Computed values

Formula  Symmetry  Case  experimental value  Functional  Remark  Result
Al6C3N2  R-3m  Pb substituting for Al (next to 3 C), 1 in 18  -  DFT (r2SCAN)  -  energy of substitution 5.52 eV
Pd₉Ta₂Mg  P4/mmm  neutral tantalum-on-palladium antisite defect (Ta(Pd)) (site 3 of 4), 24 atoms per supercell, pure elements as reference  -  DFT (r2SCAN)  -  E_f 1.17 eV
La2AlSi  P21/m  (100) surface, 11.7 Å film  -  r2SCAN+SOC  -  near-Fermi-level density of states (DOS, window half-width ≈ 0.2 eV) 1.128 states/eV per atom
In₂CdO₄  I4₁/amd  chromium at the indium position (Cr(In)), 1/8 substitution  -  DFT (r2SCAN)  -  total magnetization of the cell 3 μB; highest spin magnetic moment among all atomic sites 2.622 μB
PtRh₃Y₄  P4/mmm  palladium at the platinum position (Pd(Pt)), 1/4 substitution  -  DFT (r2SCAN)  -  lattice constant a 4.846 angstrom; lattice parameter c 6.898 angstrom; average of the 8 shortest interatomic distances from the doping site 2.992 angstrom; relative change in volume per atom 0.075 %
Rh₂MgSi  Fm3̄m  neutral magnesium monovacancy (V(Mg)), 32 atoms per supercell, pure elements as reference  -  DFT (PBEsol)  -  E_f 0.80 eV
Sc₂SbTe(112̄0) slab  R3̄m  film thickness 8.2 Å  -  hybrid DFT (HSE06)  -  E_vac − EF 3.59 eV
BaCoSi2  Pmmn  -  -  DFT (r2SCAN)  -  cell volume per atom 20.2 Å^3/atom
Sc2In3GaN6  C2/m  -  -  DFT (PBEsol)  -  elastic Debye temperature θD 585.4 K
Al₃PdCo₂Zr₃(101̄0) slab  P6̄2m  film thickness 12.0 Å  -  r2SCAN+rVV10  -  theoretical electronic band gap 0.00 eV
AlNiCoFe  F4̄3m  neutral nickel-on-iron antisite defect (Ni(Fe)), 32-atom supercell  -  MS1  -  near-Fermi-level density of states (DOS, window half-width ≈ 0.4 eV) 0.599 states/eV per atom; spin polarisation near the Fermi level -46.65 %; total magnetization of the cell 38.59 μB; highest spin magnetic moment among all atomic sites 3.049 μB
Sr₂SiS₄  P2₁/m  iodine at the sulfur position (I(S)) (site 2 of 3), 1/16 substitution  Sr2SiS4 (P21/m): optical gap 4.35 eV (roughly, the onset of absorption, at an unstated temperature, by diffuse reflectance, on a powder)  PBEsol+D3(BJ)  -  theoretical largest gap near EF 1.514 eV; theoretical energy gap between occupied and unoccupied states 0.474 eV
Nb₃N(100) slab  Pnma  film thickness 5.5 Å  -  PET-MAD-S 1.6 (machine-learned potential)  -  surface energy σ 2.39 J/m^2
PbCdI4  C2/m  sheet, 2 layers  -  HSE06+D3  -  mean nearest-neighbour (NN) spacing 3.056 angstrom; out-of-plane distance between the outermost atoms 10.80 angstrom; mean interlayer distance 7.158 angstrom
2H delafossite AlAgO₂  -  -  a = 2.896, c = 12.219 Å (2H, single crystal, X-ray diffraction)  hybrid DFT (HSE06)  -  lattice constant a 2.888 angstrom; lattice parameter c 12.22 angstrom; ρ 6.279 g/cc; mean nearest-neighbour (NN) spacing 1.966 angstrom; shortest nearest-neighbor distance 1.920 angstrom
Cu₃LaO₄  Pm3̄n  iron at the copper position (Fe(Cu)), 1/12 substitution  -  DFT (PBEsol)  doubtful  energy of substitution -0.84 eV